Computed values

EAM (force field) predicts that hexagonal AuAg₅ (No. 189) has a volume of 17.0 Å³ per atom.
DFT (r2SCAN) gives tetragonal Cs₂PdH₄ (No. 136) (+1.2% uniaxial strain along [001]) a volume of 24.6 Å³ per atom.
HISS predicts that tetragonal WPt₃ (No. 139) has a volume of 14.9 Å³ per atom.
DFT (r2SCAN) predicts that tetragonal Mg₄ZnO₅ (No. 87) has a volume of 9.4 Å³ per atom.
DFT (LDA) gives monoclinic ScInTe₂ (No. 8) a volume of 28.5 Å³ per atom.
hybrid DFT (HSE06) gives tetragonal CuIn₄AlTe₈ (No. 111) a volume of 34.4 Å³ per atom.
In the lab, Al (Fm-3m) shows a volume of 16.41 Å³/atom (diffraction). CHGNet 0.3.0 (machine-learned potential) gives orthorhombic Al (No. 63) a volume of 17.8 Å³ per atom.
rev-vdW-DF2 gives SnTiGe2Te2 (P4mm) (+1.2% uniaxial strain along [001]) a volume of 22.9 Å³ per atom.
PET-MAD-S 1.6 (machine-learned potential) predicts that rhombohedral Zr₃N₂ (No. 166) (-1.2% uniaxial strain along [1-100]) has a volume of 14.9 Å³ per atom.
TM gives tetragonal LuPd₂Ag (No. 123) a volume of 17.0 Å³ per atom.
DFT (PBEsol) gives monoclinic Mg₂AgInS₄ (No. 8) a volume of 23.1 Å³ per atom.
Experiment gives Al2O3 (R-3c) a volume of 8.47 Å³/atom (diffraction). DFT (PBEsol) gives bixbyite Al₂O₃ a volume of 8.8 Å³ per atom.
hybrid DFT (HSE06) gives hexagonal Sc₂Sn (No. 194) a volume of 22.5 Å³ per atom.
r2SCAN+D3(BJ) predicts that CdSn3O4 (Amm2) has a volume of 16.8 Å³ per atom.
DFT (PBEsol) gives tetragonal Zr₂Ag₃ (No. 129) (+2% biaxial strain in the (100) plane) a volume of 18.9 Å³ per atom.
When LaCoO3 (Pm-3m) is measured, the volume is 11.15 Å³/atom (diffraction). HSE03 predicts that LaCoO3 (R-3c) has a volume of 10.9 Å³ per atom.
hybrid DFT (HSE06) gives BaCaCu4Si4 (Cmmm) a volume of 17.7 Å³ per atom.
r2SCAN+D3(BJ) predicts that triclinic NbS₂IBr (No. 2) has a volume of 26.6 Å³ per atom.
Experiment gives MgS (Fm-3m) a volume of 17.61 Å³/atom (diffraction). SCAN predicts that tetragonal MgS (No. 136) has a volume of 23.4 Å³ per atom.
hybrid DFT (HSE06) gives trigonal KAgZrF₆ (No. 149) a volume of 19.2 Å³ per atom.
PBEsol+D3 gives rhombohedral SiCl₃ (No. 148) a volume of 27.1 Å³ per atom.
PET-OMat-S (machine-learned potential) gives cubic Ba₂SnMnO₆ (No. 225) (remark: not the ground state) a volume of 13.6 Å³ per atom.
DFT (PBEsol) gives tetragonal Mg₄Nb₂Pd₃Au₃ (No. 139) a volume of 16.3 Å³ per atom.
PET-OMat-S (machine-learned potential) gives tetragonal Ag₂ZnSiS₄ (No. 121) a volume of 21.3 Å³ per atom.